{"formula": "rhombohedral SnGe", "sg": "#166", "xc": "DFT (PBEsol)", "DOS at EF [states/eV per atom]": 0.182}
{"formula": "trigonal MgZn2O3", "sg": "#156", "case": "-1% biaxial strain in the (0001) plane", "xc": "rigid-ion Morse (force field)", "lowest ω_opt(Γ) (< 0 if imaginary) [cm^-1]": 54.00}
{"formula": "InNaO", "sg": "P4/mmm", "xc": "DFT-LDA", "electronic density of states near the Fermi level (within about 0.2 eV) [states/eV per atom]": 0.215, "⟨vF⟩ [10⁵ m/s]": 6.181, "polycrystalline shear modulus in the Voigt-Reuss-Hill approximation [GPa]": 42.60, "isotropic Young's modulus in the Voigt–Reuss–Hill (VRH) scheme [GPa]": 104.0, "second-order elastic constant C11 [GPa]": 87.93, "second-order elastic constant C12 [GPa]": 34.79}
{"formula": "trigonal CuGaS2", "sg": "#156", "xc": "PBE+D3", "volume per atom [Å^3/atom]": 19, "experiment": "CuGaS2 (I-42d): volume = 18.72 Å³/atom (diffraction)"}